Calculated properties

- KBr (space group Pm-3m): DFT-PBEsol Hill-averaged Poisson ratio 0.277, v<sub>L</sub> (polycrystal) 3.112 km s⁻¹, transverse wave speed c<sub>T</sub> in a polycrystalline solid 1.728 km s⁻¹, Debye temperature Θ<sub>D</sub> from the average sound velocity 183.4 K; vs experiment: KBr (Fm-3m): Poisson's ratio 0.282 (isotropic average of measured elastic constants), Debye temperature 177 K (calorimetric, low-temperature limit); KBr (rock salt, Fm-3m): longitudinal speed of sound 3.051 km/s (single crystal, 300 K, Hill average of single-crystal constants, ultrasonic pulse), transverse speed of sound 1.696 km/s (single crystal, 300 K, Hill average of single-crystal constants, ultrasonic pulse)
- rock-salt CaS, -1% uniaxial strain along [001]: DFT-PBEsol Hill-averaged Poisson ratio 0.225, v<sub>L</sub> (polycrystal) 6.681 km s⁻¹, transverse wave speed c<sub>T</sub> in a polycrystalline solid 3.978 km s⁻¹, Debye temperature Θ<sub>D</sub> from the average sound velocity 466.8 K
- cubic SrF<sub>2</sub>: DFT-PBEsol Hill-averaged Poisson ratio 0.299, v<sub>L</sub> (polycrystal) 5.256 km s⁻¹, transverse wave speed c<sub>T</sub> in a polycrystalline solid 2.815 km s⁻¹, Debye temperature Θ<sub>D</sub> from the average sound velocity 371.5 K; vs experiment: Poisson's ratio 0.287 (300 K, Hill average of single-crystal elastic constants), longitudinal speed of sound 5.228 km/s (260 K, Hill average of single-crystal elastic constants), transverse speed of sound 2.844 km/s (fluorite, 300 K, Hill average of single-crystal constants, ultrasonic pulse), Debye temperature 380 K (from elastic constants, ultrasonic elastic constants at low temperature)
- zinc-blende GaAs (space group F-43m, cubic): DFT-PBEsol Hill-averaged Poisson ratio 0.246, calculated Vickers hardness (empirical relation) 6.495 GPa, v<sub>L</sub> (polycrystal) 4.912 km s⁻¹, transverse wave speed c<sub>T</sub> in a polycrystalline solid 2.850 km s⁻¹, Debye temperature Θ<sub>D</sub> from the average sound velocity 332.6 K; vs experiment: Poisson's ratio 0.244 (isotropic average of measured elastic constants), Knoop hardness 750 kgf/mm² (cubic, 298 K), longitudinal speed of sound 5.09 km/s (298 K), transverse speed of sound 3.35 km/s (single crystal, 300 K, piezoelectrically active shear mode), Debye temperature 355 K (zincblende)